Compound, Space group, Theory, net spin moment [μ_B/atom], experiment
FeNi, R-3m, DFT-PBE, 1.5, "Fe0.5Ni0.5 (alloy, Fm-3m): saturation moment per atom 1.69 μB (experimental value quoted from Swartzendruber et al.)"